First-principles data

Crystal	Symmetry	experiment	Method	Remark	Formation energy [eV per atom]
trigonal InAg2LaO4	P-3m1	-	DFT (r2SCAN)	-	-1.70
tetragonal RuMo4	I4/m	-	hybrid DFT (HSE06)	doubtful: it includes the strain energy of another functional's geometry	0.11
monoclinic InY2SbTe6	Cm	-	SevenNet-0 (machine-learned potential)	doubtful: it includes the strain energy of another functional's geometry	-0.82
CoPtAl2	P21	-	PET-OMat-S (machine-learned potential)	-	-0.73
cubic TiMnF6	Fm-3m	-	TPSS	-	-3.06
TlPS3	Immm	-	DFT (LDA)	-	-0.38
rhombohedral AlSc2LuN4	R3m	-	DFT (PBEsol)	-	-1.77
orthorhombic Ni8VNb3	Immm	-	PET-OMat-S (machine-learned potential)	-	-0.22
Ti3Ta6MoW2	Immm	-	PET-OMAD-S (machine-learned potential)	-	-0.03
Ga4P3Bi	R3m	-	DFT (PBEsol)	-	-0.20
trigonal Fe2CaAs2	P-3m1	-	DFT (r2SCAN)	not the ground state	-0.53
cubic AgPd2Mg	Fm-3m	-	optB88-vdW	doubtful: it includes the strain energy of another functional's geometry	-0.43
cubic Cu4PtLa	F-43m	-	DFT (LDA)	-	-0.29
trigonal BiCdInBr6	P312	-	hybrid DFT (HSE06)	-	-0.91
orthorhombic HgCd2Mg2Te5	Imm2	-	r2SCAN+SOC	-	-0.68
orthorhombic PtCo	Pmma	PtCo (P4/mmm): formation enthalpy = -25 kJ/mol (thermochemical compilation)	OFR2	not the ground state; doubtful: it includes the strain energy of another functional's geometry	-0.04